formula; space group; expt.; method; remark; result
MnIn2AlS6; C2/c; -; r²SCAN; -; calculated minimum direct energy gap 0.74 eV
monoclinic LiPuCl5; C2/c; -; r²SCAN+rVV10; -; "calculated minimum direct energy gap 1.10 eV; calculated band-gap energy (incl. SOC) 0.97 eV"
hexagonal CaAgAs; P63/mmc; -; r²SCAN; -; calculated minimum direct energy gap 0.07 eV
AgZr2TeO8; C2/m; -; HSE; -; "calculated minimum direct energy gap 2.25 eV; calculated band-gap energy (incl. SOC) 2.09 eV"
orthorhombic SrB2Se6; Cmc21; -; HSE; -; "calculated minimum direct energy gap 2.79 eV; calculated band-gap energy (incl. SOC) 2.65 eV"
K3Ag2CeBr9; P-3m1; -; HSE; -; "calculated minimum direct energy gap 1.09 eV; calculated band-gap energy (incl. SOC) 0.85 eV; calculated Eg^dir (with SOC) 0.94 eV"
monoclinic CaSn2GeTe4; P2/m; -; HSE; -; "calculated minimum direct energy gap 0.74 eV; calculated band-gap energy (incl. SOC) 0.28 eV; calculated Eg^dir (with SOC) 0.51 eV"
orthorhombic SrLa2H8; Immm; -; HSE; -; "calculated minimum direct energy gap 2.92 eV; calculated band-gap energy (incl. SOC) 2.13 eV"
RhF6; Pnma; -; HSE; -; calculated minimum direct energy gap 2.80 eV
trigonal SrZnCoF6; P-31c; -; HSE; -; calculated minimum direct energy gap 5.07 eV
orthorhombic Er3GaS6; Cmc21; band gap 3.08 eV (powder, optical absorption edge); HSE; 4f levels left out; calculated minimum direct energy gap 3.10 eV
orthorhombic Cs2AgCuBr4; Fddd; -; HSE; -; "calculated minimum direct energy gap 3.52 eV; calculated band-gap energy (incl. SOC) 3.50 eV"
Sm(SO4)(OH); P21/c; -; HSE; 4f levels left out; calculated minimum direct energy gap 7.77 eV
hexagonal LaNpCl6; P-6; -; HSE; -; calculated minimum direct energy gap 3.92 eV
monoclinic Tl3La2DyTe6; C2/m; -; HSE; 4f levels left out; calculated minimum direct energy gap 1.85 eV
BaTeO3; Pnma; BaTeO3 (P21/m): smallest direct gap 3.8 eV (powder, diffuse reflectance), optical gap 3.8 eV (from a Tauc plot for direct transitions, at an unstated temperature, by diffuse reflectance, on a powder); HSE; -; "calculated minimum direct energy gap 4.78 eV; calculated band-gap energy (incl. SOC) 4.72 eV; calculated Eg^dir (with SOC) 4.76 eV"
CaNp(PO4)2; C2; -; HSE; -; calculated minimum direct energy gap 3.52 eV
CsSc(SeO3)2; Pnma; optical gap 5.2 eV (298 K, UV-vis diffuse reflectance); r²SCAN; -; calculated minimum direct energy gap 4.79 eV
cubic Cs2SrMnCl6; Fm-3m; -; HSE; -; calculated minimum direct energy gap 5.75 eV
monoclinic La4Ti5Si4O22; C2/m; -; HSE; -; calculated minimum direct energy gap 1.16 eV
tetragonal C3H6N2O; I41/a; -; r²SCAN+rVV10; -; calculated minimum direct energy gap 5.51 eV
SrMnAsF; P4/nmm; -; HSE; -; calculated minimum direct energy gap 1.88 eV
C28H26CuN4O10; P-1; -; HSE; -; calculated minimum direct energy gap 3.91 eV
orthorhombic PdS2O5; Cmcm; -; HSE; -; "calculated minimum direct energy gap 2.51 eV; calculated band-gap energy (incl. SOC) 2.49 eV"